DFT results

Q: What does HSE06, corrected for spin-orbit coupling give for Ba2SmInTe5 (Cmc21) (remark: 4f levels left out)?
A: The calculated band gap is 1.19 eV.

Q: What does vdW-DF2 give for lanthanum phosphate (P21/c)?
A: The calculated band gap is 4.23 eV.
Experimentally, LaPO4 (P21/c) has an optical gap of 8.0 eV (host exciton creation energy near 10 K).